We ran r2SCAN on Fr6H2BrCl3 in #8 (remark: doubtful) and found that its direction-averaged hole mass mh (harmonic mean) is 7.474 m₀. When In3Sc2YN6 in #156 is calculated with DSH, the calculated electronic band gap is 2.47 eV. When Ga5ZnHf2 in #65 is calculated with HSE06, the formation energy from the elements is -0.35 eV per atom. When AuNa4HCl2 in #10 is calculated with PBEsol, the Debye characteristic temperature from elastic data is 217.6 K. When LiCo2P2 in I4/mmm is calculated with SevenNet-l3i5 (machine-learned potential), the V/N is 12.3 A^3/atom. When HgSc2SeTe3 in P1 is calculated with PBEsol, the lowest Γ-point phonon frequency excluding acoustic modes (imaginary reported as negative) is 24.94 cm^-1, the mean high-frequency relative permittivity is 9.098 and the polarization-averaged long-wavelength refractive index is 3.016. We ran r2SCAN on ordered Zn0.75Cd0.25 in #166 (on the lattice of Zn3In) (remark: doubtful) and found that its Fermi velocity averaged over the Fermi surface is 11.57 10⁵ m/s. When ZnLiCsO2 in #156 is calculated with PBEsol, the Debye characteristic temperature from elastic data is 366.6 K. We ran sX-LDA on Mg4STe3 in Cm and found that its calculated direct gap Eg,dir is 2.204 eV. When Al2ZnW in #119 (at 15 GPa) is calculated with MS2, the V/N is 13.3 A^3/atom. When RhHfLiGe in #216 is calculated with HSE06, the V/N is 14.7 A^3/atom. We ran r²SCAN+rVV10 on Zn2Mg6N in #225 and found that its V/N is 17.2 A^3/atom. When Al5AsSb4 in R3m (at 2 GPa) is calculated with r2SCAN, the volume change is -3.138 %. When InRbCsBr5 in #47 is calculated with PBEsol+D3(BJ) (remark: doubtful: the cell and its end members may not have kept one structure), the enthalpy of mixing ΔH_mix from the P4/mmm end members Cs2InBr5 and Rb2InBr5 is 0.008 meV/atom. When Mg4As2O in #139 is calculated with r²SCANh, the calculated direct gap Eg,dir is 2.574 eV. When SrCaAl4O8 in Pm is calculated with PBEsol, the calculated electronic band gap is 4.88 eV. When Zn3Pb2S3Te2 in #160 is calculated with r2SCAN, the formation energy from the elements is -0.55 eV per atom. When Be4AgLiNa2Sb4 in #12 is calculated with LDA, the direction-averaged hole mass mh (harmonic mean) is 0.380 m₀. We ran HSE06 on Al2PtMo in #123 (on the lattice of MoCuAl2) and found that its calculated electronic band gap is 0.00 eV. When Pt5La in #65 is calculated with PET-OMat-S (machine-learned potential), the V/N is 19.0 A^3/atom. In the lab, Pt5La (P6/mmm) shows a volume of 18.42 Å³/atom (diffraction). When ordered W2.5Mo0.5Al in #115 is calculated with PBEsol, the formation energy from the elements is -0.10 eV per atom. We ran rVV10 on H2InBr5 in #1 and found that its V/N is 27.6 A^3/atom. When GaNi2Co in #123 (-2% uniaxial strain along [001]) is calculated with PBEsol (remark: without LO-TO splitting), the highest optical phonon frequency at Γ is 286 cm^-1. When Al2Pd2MgBa in #164 is calculated with r²SCAN+SOC, the V/N is 22.4 A^3/atom.